ordered In0.5Ga0.5N (R-3m) by optB88-vdW => mean atomic volume 12 Å³/atom
MoSTe (P3m1), (0001) in-plane biaxial strain of +0.8% by PBE+D3(BJ) => mean atomic volume 21 Å³/atom
NiCu (Cmmm) by PBE (remark: doubtful: it includes the strain energy of another functional's geometry) => relative energy E_rel (reference: P4/mmm structure) 12.94 meV per atom
In2GaP3 (I-4m2) by PBEsol => computed lowest direct band-gap energy E_dir 0.764 eV
CoCdZn4O6 (R3) by CHGNet 0.3.0 (machine-learned potential) => bulk modulus K 106 GPa
ordered Ba0.5Sr0.5Ga2Te4 (C2), under uniaxial strain of -0.75% in the [001] direction by HSE06@PBE => computed lowest direct band-gap energy E_dir 1.254 eV
SiGe5 (P3m1) by MACE-MPA-0 (machine-learned potential) => mean atomic volume 23 Å³/atom
V2W2CN3 (Pmm2) by MACE-MPA-0 (machine-learned potential) => isotropic shear modulus μ (Hill approximation) 160.5 GPa, VRH Young's modulus 425.2 GPa
Ba2TiRuO6 (P4/mmm), (001) in-plane biaxial strain of -1.5% by PBE (remark: doubtful) => largest atomic spin magnetic moment 0.033 Bohr magnetons
GeSnI4, sheet, -0.75% biaxial strain in its plane by PBE+D3(BJ) => valence band maximum below the vacuum level 5.8 eV
HfZr2O6 (C2), -2% uniaxial strain along [001] by PBE => a-axis lattice constant 10.85 Å, unit cell dimension b 6.264 Å, unit-cell parameter c 6.684 Å, crystal density 3.342 g/cm³, average nearest-neighbour interatomic distance 1.959 Å, min. O–1NN distance 1.958 Å
gallium mononitride (GaN) (P63/mmc), at 1.5 GPa by rev-vdW-DF2 => electron effective mass 0.18 m₀ [observed: GaN (P63mc) at ambient pressure: electron mass 0.22 m_e (300 K, experimental literature value)]
zirconium(IV) iodide (ZrI4) (P-43m), (001) in-plane biaxial strain of +2% by rev-vdW-DF2 => crystal density 4.176 g/cm³, average nearest-neighbour interatomic distance 2.693 Å, min. Zr–1NN distance 2.693 Å, largest Zr–ligand distance in the first coordination shell 2.693 Å [observed: unstrained ZrI4 (phase not stated): density 4.85 g/cm³ (cubic)]
ordered Si0.5Ge0.5 (Pmc21) by AM05 => bulk modulus K 80 GPa
RbO3Cl (R3m) by r²SCAN => a-axis lattice constant 6.078 Å, crystal density 3.239 g/cm³, average nearest-neighbour interatomic distance 1.808 Å [observed: a = 6.089, c = 8.174 Å, density 3.19 g/cm³ (given as specific gravity)]
Ga6As2PSb3 (P31m) by SevenNet-l3i5 (machine-learned potential) (remark: without LO-TO splitting) => highest-frequency Γ mode without LO–TO splitting 319 cm-1
Ca3SiSe (P3m1) by r²SCAN => mean atomic volume 29 Å³/atom
Ba2CdTeS6 (I4/m), at 4.5 GPa by PBEsol => a-axis lattice constant 6.524 Å, unit-cell parameter c 11.16 Å, crystal density 4.942 g/cm³, average nearest-neighbour interatomic distance 2.650 Å, min. Te–1NN distance 2.533 Å, largest Te–ligand distance in the first coordination shell 2.634 Å
LiMnF3 (Pm-3m) by HSEsol => net spin moment 0.0 μB/atom
marcasite ruthenium diphosphide by r²SCAN => electron effective mass 0.69 m₀
ordered Ge0.5Sn0.5O2 (Cmmm) by PET-MAD-S 1.6 (machine-learned potential) => isotropic shear modulus μ (Hill approximation) 118.9 GPa, VRH Young's modulus 302.7 GPa, Poisson's ratio (Voigt–Reuss–Hill average) 0.272, isotropic aggregate VP 7.580 km/s, speed of sound (shear waves, polycrystal) 4.240 km/s, Debye temperature (elastic) 638.1 K
BaAu5 (P6/mmm), under uniaxial strain of +1.5% in the [1-100] direction by PBEsol => mean atomic volume 21 Å³/atom [observed: unstrained BaAu5 (P6/mmm): volume 21.23 Å³/atom (diffraction)]
La2ScAlO6 (P4/mmm) by PBEsol => computed band-gap energy 2.8 eV
Rb5Cd2As3 (I4/mmm) by PET-OMat-S (machine-learned potential) => elastic modulus C44 11.87 GPa, Poisson's ratio (Voigt–Reuss–Hill average) 0.262, isotropic aggregate VP 2.775 km/s, speed of sound (shear waves, polycrystal) 1.575 km/s, Debye temperature (elastic) 159.7 K
ordered SnZnS0.5Se1.5 (Pm), at 2 GPa by LDA => computed band-gap energy 0.5 eV
ordered Cd0.5Zn0.5Te0.875Se0.125 (P3m1) by PBEsol => hole effective mass (harmonic mean over directions) 0.183 m₀
HoNi4In2Ge4 (I-42m) by PBE => a-axis lattice constant 6.755 Å, unit-cell parameter c 8.227 Å
Tl2InI3 (Cmmm), at 3 GPa by PW91 => computed band-gap energy 0.4 eV
IrCoGe2 (P21) by PBE => lowest zone-center optical phonon frequency (negative if imaginary) 85.91 cm-1
α-calcium difluoride by r²SCAN => mean atomic volume 13 Å³/atom [observed: volume 13.59 Å³/atom (298 K, diffraction)]
LaAgOSe (P3m1) by r²SCAN => formation energy -1.9 eV atom⁻¹
cubic perovskite strontium zirconium trioxide, at 2.5 GPa by LDA => mean atomic volume 14 Å³/atom [observed: SrZrO3 (Pnma) at ambient pressure: volume 13.79 Å³/atom (diffraction)]